Within r2SCAN+rVV10, Bi5Sb3Te12 (Pm) (remark: doubtful: it includes the strain energy of another functional's geometry) is found to have a formation energy from the elements of -0.17 eV per atom. In5P4As (R3m) was studied in GFN1-xTB (tight binding), where its Hill shear modulus equals 22.65 GPa, its isotropic Young's modulus in the Voigt–Reuss–Hill (VRH) scheme equals 60.82 GPa, its VRH Poisson's ratio equals 0.343, its Vickers hardness (empirical model) equals 3.420 GPa, its polycrystalline longitudinal sound velocity equals 4.452 km/s and its v_t (polycrystal) equals 2.177 km/s. Within r2SCAN+SOC, Si3As4 (P-43m) is found to have a Hill shear modulus of 46.61 GPa, an isotropic Young's modulus in the Voigt–Reuss–Hill (VRH) scheme of 113.4 GPa, a single-crystal elastic constant C11 of 111.6 GPa, a single-crystal elastic constant C12 of 44.12 GPa and a single-crystal elastic constant C44 of 57.87 GPa. An atomically thin sheet of Mg2ClBr3 was studied in PBEsol, where its calculated lowest direct band-gap energy E_dir equals 5.180 eV. ZrTi2Cr2N5 (R3m) (under uniaxial strain of +1% in the [0001] direction) was studied in PBE, where its mean density of states in a window of roughly ±0.2 eV centred on E_F equals 0.360 states/eV per atom, its spin polarization near the Fermi level equals -21.65 %, its largest single-site spin moment (m_max) equals 2.347 μ_B, its strain energy equals 0.858 meV atom⁻¹ and its σ (uniaxial, tension positive) equals 2.965 GPa. AuAl2 (P-3m1) was studied in PBEsol, where its formation energy from the elements equals -0.24 eV per atom. In the lab, AuAl2 (Fm-3m) shows a formation enthalpy of -30.2 kcal/mol (298 K). Within PBE, PbSrHfTiO6 (F-43m) (on the lattice of BaSrHfTiO6) is found to have a nearest-neighbor distance averaged over all atoms of 2.178 Å and a mean distance d_avg of the 12 nearest atoms from the Pb site of 2.884 Å. Within PBEsol, TaAs (I41md) (-0.5% biaxial strain in the (001) plane) (remark: without LO-TO splitting) is found to have a highest optical phonon frequency at Γ of 259 1/cm. Experimentally, unstrained TaAs (non-centrosymmetric body-centred tetragonal, I41md) has a highest zone-centre phonon of 260.9 cm⁻¹ (single crystal, 300 K, polarized Raman scattering). Within LDA, CuNi3Sn2Bi (Cm) is found to have a mean density of states in a window of roughly ±0.2 eV centred on E_F of 0.509 states/eV per atom. Within r2SCAN, Zr5TiN6 (Pmmm) (-3% biaxial strain parallel to (001), zero out-of-plane strain) is found to have a mean density of states in a window of roughly ±0.4 eV centred on E_F of 0.320 states/eV per atom, a strain energy of 45.70 meV atom⁻¹ and an avg. in-plane stress (+ = tension) of -22.18 GPa. Within PBE+D3(BJ), MgZnGe2O6 (R3) (remark: doubtful) is found to have a m_h* (harmonic average over directions) of 2.529 m0. Within PBE, delafossite CuTaN2 (+0.8% (10-10) biaxial strain) is found to have a calculated band-gap energy of 0.51 eV. In experiments on unstrained CuTaN2 (R-3m), the optical gap is 1.5 eV (powder, diffuse reflectance).